DFT results

Compound; Symmetry; Case; Theory; Remark; Calculated smallest direct gap [eV]; lab value
AgYTe2; R3m, rhombohedral; -; DFT-LDA; -; 0.608; -
SiGe5P6; Cm; -; HSEsol; doubtful; 1.380; -
AuCuGa2Se4; I-4, tetragonal; -; r2SCAN meta-GGA; -; 0.163; -
Ga7As6Sb; I-4m2, tetragonal; -; HISS; -; 1.367; -
PbCO2Cl; C2/m, monoclinic; -; SCAN; -; 3.464; -
hawleyite (CdS); -; -; DD-r²SCANH; -; 2.617; band gap 2.42 eV (sphalerite, 298 K)
BaCu2HfS4; I222, orthorhombic; +2.4% uniaxial strain along [100], other dimensions held; GW (G0W0 from r²SCAN); -; 2.493; -
pyrite FeS2; Pa-3; at 10 GPa; DSH; -; 2.632; -
ordered Rb2Se0.5Te0.5; R-3m, rhombohedral; -1.2% biaxial strain in the (11-20) plane; r2SCAN meta-GGA; -; 2.277; -
AsFCl2; Cm, monoclinic; at 1.5 GPa; DD-RSH-CAM; -; 5.812; -
YSc2InN4; P4/mmm, tetragonal; -; HSE06 hybrid DFT; -; 1.419; -
Cu2SiSe3; Imm2, orthorhombic; -; HSE06 hybrid DFT; doubtful; 0.650; -
BaSeBr; Immm, orthorhombic; on the lattice of BaSeI; M11-L; -; 2.061; -
Li2HgSnSeTe3; Cm, monoclinic; -; evGW@r²SCAN; -; 1.623; -
Zr3S4Se2; C2/m, monoclinic; -; r²SCAN+rVV10; -; 0.869; -
Mg2Cd3S4Se; R3m, rhombohedral; +1.5% biaxial strain in the (10-10) plane, other dimensions held; PBEsol+D3(BJ); -; 0.947; -
In3Ga3AlSb7; R3m, rhombohedral; -; HSE06 hybrid DFT; -; 0.351; -
HfPt2S6; C2/m, monoclinic; -; HSE06+D3(BJ); -; 2.035; -
BeZn3S4; P-43m, cubic; +1.6% uniaxial strain along [001], other dimensions held; HSE06 hybrid DFT; -; 3.914; -
Cu2O3; Fdd2; on the lattice of Ag2O3; PBEsol0; -; 1.985; -
N; Immm; at 6 GPa; PBE0; -; 9.661; N2 (Pa-3): optical gap 8.5 eV (film, 6 K, VUV absorption)
MgScNO; P4/mmm, tetragonal; -; HSE06 hybrid DFT; -; 1.999; -
K3P; P63/mmc, hexagonal; -; r²SCAN50; -; 2.736; -
chalcopyrite AgAlS2; I-42d, tetragonal; -2% uniaxial strain along [001]; HSE06 hybrid DFT; -; 3.204; unstrained AgAlS2 (chalcopyrite, I-42d): band gap 3.13 eV
Lu2In3Ga3N8; P3m1, trigonal; on the lattice of Sc2In3Ga3N8; GGA-PBEsol; -; 0.711; -
BeS; P-3m1; -; B3PW91; -; 6.204; -
RuAl2; Fddd, orthorhombic; +1.5% uniaxial strain along [010], other dimensions held; LAK; -; 1.341; -
Ba2AlBiO6; Fm-3m; -; HSE06 hybrid DFT; -; 1.456; -
brownmillerite-type Ca2Al2O5; -; -; HSE06 hybrid DFT; -; 5.338; -
Al6GaP3As4; R3m, rhombohedral; -; PBE0; -; 3.240; -
LiYTe2; R-3m, rhombohedral; -; WC; -; 1.953; -
ordered In0.8Al0.2As; I-4m2, tetragonal; -; B3PW91; -; 0.965; -